At the HSE06 hybrid DFT level, MoTi5 (space group P-3m1, No. 164) shows a mean density of states in a window of roughly ±0.2 eV centred on EF of 1.236 states/eV per atom. According to HSE06 hybrid DFT, ZnMgO2 (space group P63mc, No. 186) (at 3 GPa) has a computed E_gap of 3.49 eV. Experimentally, ZnMgO2 (alloy, P63mc) has a band gap of 4.5 eV (film). At the r2SCAN+rVV10 level, NiCuTe (space group F-43m) shows a volume per atom of 16.3 Å³ per atom. At the vdW-DF-cx level, YLaRb2Te4 (space group P2/m, No. 10) shows a computed E_gap of 1.36 eV. At the HSE06 hybrid DFT level, NiV (space group P21/m, No. 11) (+0.8% uniaxial strain along [010]) shows a mean density of states in a window of roughly ±0.2 eV centred on EF of 0.796 states/eV per atom, a mean Fermi speed of 3.678 10⁵ m/s, a ΔE vs. the undeformed cell of 0.781 meV/atom and a σ (uniaxial, tension positive) of 2.548 GPa. At the SevenNet-0 (machine-learned potential) level, YTiB4 (space group Immm) (remark: without LO-TO splitting) shows a highest Γ-point phonon frequency of 716 1/cm. At the r2SCAN meta-GGA level, Hf3Ba3Sb2P4 (space group P-1, No. 2) shows a formation energy per atom of -1.15 eV atom⁻¹. According to r2SCAN meta-GGA, Zn4MgO5 (space group I4/m, No. 87) has a formation energy per atom of -1.82 eV atom⁻¹. At the DFT (PBEsol) level, Al2GaInN4 (space group P-42m, No. 111) (+2% biaxial strain in the (001) plane, other dimensions held) shows a computed E_gap of 1.70 eV. At the HSE06 hybrid DFT level, zircon-type VLuO4 (space group I41/amd, No. 141) shows a computed E_gap of 4.48 eV. Experimentally, it has a band gap of 3.76 eV (optical absorption). According to HSE06 hybrid DFT, TlNa2PSe4 (space group I-42m, No. 121) has a formation energy per atom of -0.69 eV atom⁻¹. At the r2SCAN meta-GGA level, NbTaVC3 (space group P4mm, No. 99) shows an a-axis lattice constant of 3.106 Å, a cell length c of 13.12 Å, a calculated density of 9.466 g/cm³ and an avg. NN distance rNN of 2.115 Å. At the DFT (PBEsol) level, Mo2Ti3Si2C7 (space group R3m, No. 160) (-2.25% biaxial strain in the (0001) plane, other dimensions held) (remark: without LO-TO splitting) shows a highest Γ-point phonon frequency of 840 1/cm. At the PET-OMat-S (machine-learned potential) level, InAuHf (space group F-43m, No. 216) shows a G_Hill of 49.26 GPa, a Hill-averaged Young's modulus of 129.1 GPa, a c11 of 165.7 GPa, a c12 of 86.87 GPa, a c44 of 57.18 GPa and a ν (Hill average) of 0.310. According to PET-OMat-S (machine-learned potential), MnFe3Au2C2 (space group Pm) has a formation energy per atom of 0.03 eV atom⁻¹. At the SevenNet-l3i5 (machine-learned potential) level, Al7P4Sb3 (space group R3, No. 146) shows a volume per atom of 24.6 Å³ per atom. According to r2SCAN+D3(BJ), Al2Mg2Se3Te2 (space group P-3m1, No. 164) has a me* of 0.32 m_e. According to MS-PBEl, LiTa2 (space group P21/m, No. 11) has a volume per atom of 17.7 Å³ per atom. At the evGW@r2SCAN level, Ga2AlN3 (space group Imm2, No. 44) shows a computed E_gap of 4.40 eV. Measurements on Ga2AlN3 (alloy, P63mc) find a band gap of 4.09 eV (film, photoluminescence peak). According to DFT-LDA, AlPdF6 (space group C2/m, No. 12) (remark: doubtful: it includes the strain energy of another functional's geometry) has a formation energy per atom of -2.48 eV atom⁻¹. According to WC, AgPd2Sn (space group P4mm) has a mean density of states in a window of roughly ±0.2 eV centred on EF of 0.507 states/eV per atom. According to DFT (PBEsol), SnZnCa (space group F-43m, No. 216) has a lowest ω_opt(Γ) (< 0 if imaginary) of 153.0 1/cm, an electron-phonon coupling parameter of 0.123 and a conduction-electron mean free path at room temperature of 20.48 nm. According to DFT-LDA, BSe (space group P-3m1, No. 164) (remark: without LO-TO splitting) has a highest Γ-point phonon frequency of 1051 1/cm. According to DFT (PBEsol), SnMg4Se5 (space group Immm, No. 71) (remark: without LO-TO splitting) has a highest Γ-point phonon frequency of 277 1/cm. According to r2SCAN meta-GGA, Cu2GeS3 (space group Imm2, No. 44) (remark: without LO-TO splitting) has a highest Γ-point phonon frequency of 397 1/cm. According to r2SCAN meta-GGA, Cu3Hg2 (space group C2/m, No. 12) has a formation energy per atom of 0.18 eV atom⁻¹. According to MACE-MPA-0 (machine-learned potential), AlGa3Sb2Bi2 (space group Fmm2, No. 42) has a volume per atom of 31.3 Å³ per atom. At the DFT (PBEsol) level, Cd2K3Cl7 (space group I4/mmm, No. 139) shows a computed minimum direct energy gap of 2.985 eV. At the DFT-LDA level, GaMg3Ba2 (space group R-3m, No. 166) shows a formation energy per atom of -0.19 eV atom⁻¹. At the HSE06 hybrid DFT level, V3GaO6 (space group R3) shows a net magnetization of 0.60 μB per atom. At the DFT (PBEsol) level, Ag2Ga2S3Te (space group C2) (remark: doubtful) shows a mean high-frequency relative permittivity of 8.796 and a direction-averaged n(0) of 2.966. At the WC level, In2AuCu (space group P4/mmm, No. 123) (at 10 GPa) (remark: doubtful) shows a mean Fermi speed of 9.781 10⁵ m/s.